Within hybrid DFT (HSE06), Dy2ZnS4 in Pnma (remark: 4f levels left out) is found to have a theoretical least direct gap of 3.29 eV and a theoretical band gap with spin-orbit coupling of 3.25 eV. When Dy2ZnS4 (orthorhombic) is measured, the band gap is 3.1 eV.

MgPt2Sn2 in P-3m1 was studied in r2SCAN+rVV10, where its magnetic moment equals 0.00 μB/atom.

Ba2InSbSe5 in Cmc21 was studied in r2SCAN+rVV10, where its theoretical band gap equals 1.12 eV. When it is measured, the band gap is 1.92 eV (powder).

Within DFT (r2SCAN), Sc3GaO6 in R-3 is found to have a bulk modulus of 190 GPa.

CsLuZnTe3 in Cmcm was studied in perturbation theory (r2SCAN), where its electronic permittivity, as AMSET was given it equals 6.1.

Within DFT (r2SCAN), Cu3Ir4O12 in Im-3 (remark: the magnetic order is undecided) is found to have a largest atomic moment of 0.43 μB, a magnetisation of 0.30 T, a size of the spin polarisation at Fermi level of 10 % and a lead of parallel spins over the best other order of 0.0 meV per magnetic atom.

Within r2SCAN with the gap of HSE06, with independent particles, Ho6RuO12 in R-3 is found to have a film's extinction coefficient k at 193 nm of 0.57 and a film's refractive index n at 193 nm of 2.25.

a (01-12)-oriented Si2BP surface in R3m was studied in DFT (r2SCAN), where its surface energy equals 1.04 J/m2.

LaPtCuSn2 in P21/m was studied in DFT (r2SCAN), where its density equals 9.52 g/cm³, its energy above competing phases equals 1 meV/atom, its cohesive energy equals 4.77 eV/atom and its states at Fermi level equals 0.42 per eV per atom.

vysotskite (PdS) in P42/m was studied in DFT (r2SCAN), where its lattice thermal conductivity in its best direction at 300 K by the Boltzmann equation in r2SCAN equals 23.61 W/(m K) and its rise in the lattice thermal conductivity in r2SCAN at 300 K with one isotope of each element equals 9.6 %.

Within Boltzmann equation in r2SCAN, CdZnSi2P4 in I-4 is found to have a share of the lattice thermal conductivity that is tunnelling between modes at 300 K by the Boltzmann equation in r2SCAN of 0.64 %, a ratio of the best direction's lattice thermal conductivity to the worst's at 300 K by the Boltzmann equation in r2SCAN of 1.05, a lattice thermal conductivity in its worst direction at 300 K by the Boltzmann equation in r2SCAN of 14.79 W/(m K), a mean width of the phonons, as a share of their frequency, at 300 K by the Boltzmann equation in r2SCAN of 0.74 %, a mean lattice thermal conductivity at 300 K by the Boltzmann equation in r2SCAN of 15.33 W/(m K) and a mean lattice thermal conductivity in r2SCAN at 300 K in grains of 20 nm of 2.28 W/(m K).

Mo3CoB3 in Cmcm was studied in DFT (r2SCAN), where its bulk modulus equals 327 GPa.

a (011)-oriented Cs2Bi2O5 surface in Imma was studied in DFT (r2SCAN), where its surface energy equals 0.32 J/m2.

Ho3Al4 in Immm was studied in DFT (r2SCAN), where its formation energy equals -0.49 eV/atom.

MgTiN2 in R-3m was studied in DFT (r2SCAN), where its electronic permittivity equals 9.99, its lowest optical vibration at Γ equals -51 cm⁻¹ and its highest vibration at Γ, with the longitudinal shift equals 710 cm⁻¹.

a (010)-oriented Li2CdTiO4 surface in Pmn21 was studied in DFT (r2SCAN), where its ionization potential equals 6.35 eV.